PBE run on YScAlN3 (P3m1) finished: static dielectric constant = 44.7
PET-OMAD-S (machine-learned potential) run on NbTi3Si2Ge2 (Pmm2) finished: Voigt–Reuss–Hill shear modulus = 73.19 GPa, aggregate Young's modulus Y (VRH) = 187.4 GPa, Hill-averaged Poisson ratio = 0.281, v_L (polycrystal) = 6.365 km/s, isotropic aggregate V_S = 3.515 km/s, elastic-constant Debye temperature T_D = 469.2 K
MACE-MPA-0 (machine-learned potential) run on Al2SbAs (Pmn21) (remark: without LO-TO splitting) finished: highest optical phonon frequency at Γ = 319 cm^-1
GFN1-xTB (tight binding) run on In2PAs (R3m) finished: incompressibility = 60 GPa
PBE+D3(BJ) run on orthorhombic silicon disulfide, under 8 GPa pressure finished: electron band mass = 0.52 m0
optB86b-vdW run on Ge2SiC (P-4m2), +1% equibiaxial strain in (100) finished: near-Fermi-level density of states (DOS, window half-width ≈ 0.2 eV) = 0.070 states/eV per atom, strain-induced change in total energy = 2.310 meV/atom, average in-plane stress (tensile positive) = 2.271 GPa
AM05 run on CdZnS2 (P3m1), uniaxial [0001] strain of +2% finished: calculated minimum direct energy gap = 1.448 eV
PBEsol run on α-PbO2-type germanium oxide (remark: doubtful) finished: harmonic mean of the directional hole effective masses = 0.785 m0
PET-MAD-S 1.6 (machine-learned potential) run on PdS2 (P-3m1), at 3 GPa finished: V/N = 17.1 Å³/atom [experimental value: PdS2 (Pbca) at ambient pressure: volume = 18.99 Å³/atom (diffraction)]
PBEsol run on In2SeS, two-dimensional crystal, uniaxial strain ε_yy = +1%, y in-plane and ⊥ shortest lattice vector finished: strain-induced change in total energy = 0.544 meV/atom, uniaxial stress (tension positive) = 0.522 N/m
MACE-MPA-0 (machine-learned potential) run on HfNb2CN2 (P3m1) finished: incompressibility = 311 GPa
LAK run on GaB4P5 (Cm) (remark: doubtful: it includes the strain energy of another functional's geometry) finished: formation energy per atom = -0.35 eV per atom
r²SCAN run on Nb2CP MAX phase finished: lowest Γ-point phonon frequency excluding acoustic modes (imaginary reported as negative) = 121.8 cm^-1
PBE run on MoReSe4 (P-6m2), under 3 GPa pressure finished: near-Fermi-level density of states (DOS, window half-width ≈ 0.2 eV) = 0.489 states/eV per atom
PBE run on Si2CO6 (C2), uniaxial [010] strain of +1% finished: calculated minimum direct energy gap = 6.192 eV
MACE-MPA-0 (machine-learned potential) run on Sr2AgO6I (Fm-3m) finished: v_L (polycrystal) = 4.821 km/s, isotropic aggregate V_S = 2.313 km/s, elastic-constant Debye temperature T_D = 315.6 K
r²SCAN run on magnesium iodide, two-dimensional crystal finished: electron band mass = 0.40 m0
AM05 run on Fe4Se3Te (Pmm2) finished: net magnetization = 0.93 μB per atom
PBEsol run on AuZn3 (P-6m2) finished: near-Fermi-level density of states (DOS, window half-width ≈ 0.2 eV) = 0.216 states/eV per atom
GFN1-xTB (tight binding) run on boron nitride (P63/mmc), +1% equibiaxial strain in (0001) (remark: without LO-TO splitting) finished: highest optical phonon frequency at Γ = 1196 cm^-1 [experimental value: unstrained BN (hexagonal, AA' stacking, P63/mmc): highest zone-centre phonon = 1367 cm⁻¹ (infrared spectroscopy)]
PBEsol run on BaSrPd4Bi4 (C2/m) finished: calculated bandgap energy = 0.00 eV
PBEsol run on rock salt lithium chloride (Fm-3m) finished: density = 2.169 g/cm³, mean nearest-neighbour (NN) spacing = 2.532 angstrom, cell parameter a = 5.063 angstrom, mean distance d_avg of the 6 nearest atoms from the Cl site = 2.532 angstrom [experimental value: density = 2.07 g/cm³ (cubic, 298 K), a = 5.13 Å (rock-salt (B1), 298 K)]
PBE run on Ru3RhN (Pm-3m) finished: near-Fermi-level density of states (DOS, window half-width ≈ 0.2 eV) = 0.967 states/eV per atom, Voigt–Reuss–Hill shear modulus = 136.9 GPa, aggregate Young's modulus Y (VRH) = 353.4 GPa, single-crystal elastic constant C11 = 520.9 GPa, single-crystal elastic constant C12 = 161.3 GPa, single-crystal elastic constant C44 = 114.0 GPa
PBE run on Al4PAs3 (Amm2), +1.5% equibiaxial strain in (001) finished: strain-induced change in total energy = 3.390 meV/atom, average in-plane stress (tensile positive) = 1.592 GPa
rSCAN run on C5Si9 (R3m) (remark: doubtful: it includes the strain energy of another functional's geometry) finished: formation energy per atom = 0.11 eV per atom
PBEsol run on MnCoAs4 (P2/m), -2% equibiaxial strain in (001) finished: longest As–X distance (X = first-shell neighbor) = 2.491 angstrom, (001) out-of-plane strain = 0.770 %
LDA run on Al2AsN (P4/mmm), uniaxial [100] strain of -4.5% finished: calculated bandgap energy = 0.00 eV
PBE run on CdGe2SiS5 (Cm) (remark: doubtful: the gap is so narrow that the bands may be inverted) finished: electron band mass = 2.81 m0
r²SCAN run on VW (I41/amd) (remark: doubtful: it includes the strain energy of another functional's geometry) finished: formation energy per atom = -0.07 eV per atom
PBE run on Fe2IrPd (P4/mmm), +1.6% equibiaxial strain in (001) finished: (001) out-of-plane strain = -1.824 %
LDA run on Pd3Bi2Se2 (C2/m), +2% biaxial strain in the (100) plane finished: V/N = 21.4 Å³/atom
PBEsol run on Sr3Cr2O5Br2 (I4/mmm) finished: net magnetization = 0.50 μB per atom